Calculated properties

Formula	Symmetry	System	Functional	Result	experiment
Mg2Nb4O7	P4/mmm	-	DFT-PBE	enthalpy of formation -2.3 eV per atom	-
Cd2SnS4	Imma	compare: mixture	DFT-PBE	V_atom (PBE) 23.97 Å^3/atom; formation energy ΔEf at the Perdew–Burke–Ernzerhof level -0.490 eV per atom	-
RbNa3O2	P4/nmm	-	DFT (r2SCAN)	magnetization M 0.0 Bohr magnetons per atom	-
Sc2CoCuSn2	P3m1	-	DFT (r2SCAN)	enthalpy of formation -0.5 eV per atom	-
CsLiSO4	P31c	-	r2SCAN0	magnetization M 0.0 Bohr magnetons per atom	-
Na11Ni5O16	Cm	-	r2SCAN+U	enthalpy of formation -1.2 eV per atom	-
UIrZn	P-62m	-	DFT (r2SCAN)	maximum atomic magnetic moment μ_max 2.09 Bohr magnetons; magnetisation μ0M 0.52 T; abs(P(EF)) 40 %; ferromagnetic stabilization energy relative to the lowest competing magnetic order 26 meV per magnetic atom	-
Ra3Cr2WO9	R-3m	-	r2SCAN+U+rVV10	theoretical density 8.57 g cm⁻³	-
Rb3As	Fm-3m	-	hybrid DFT (HSE06)	computed minimum direct energy gap 1.35 eV	-
NaLi2Bi	Fm-3m	-	DFT (r2SCAN)	theoretical density 4.85 g cm⁻³; E_compound − E_competing phases -9 meV per atom; energy of cohesion 2.23 eV per atom	-
Rh2AlPb	P63/mmc	-	DFT (r2SCAN)	enthalpy of formation -0.4 eV per atom	-
K2NiC2	P-3m1	-	r2SCAN+rVV10	compression modulus 41 GPa	-
FrCuCl3	I4/mcm	-	r2SCAN+rVV10	theoretical density 4.96 g cm⁻³; E_compound − E_competing phases 13 meV per atom; density of states at the Fermi energy 0.15 per eV per atom	-
YTl3	P63/mmc	-	DFT (r2SCAN)	computed E_gap 0.0 eV	YTl3 (L1_2, Pm-3m): band gap 0 eV (a metal, no gap)
ScTaN2	P63/mmc	-	DFT (r2SCAN)	enthalpy of formation -1.6 eV per atom	-
InBr	Cmcm	-	hybrid DFT (HSE06)	computed minimum direct energy gap 1.67 eV	smallest direct gap 2.33 eV (2 K, polarised reflection)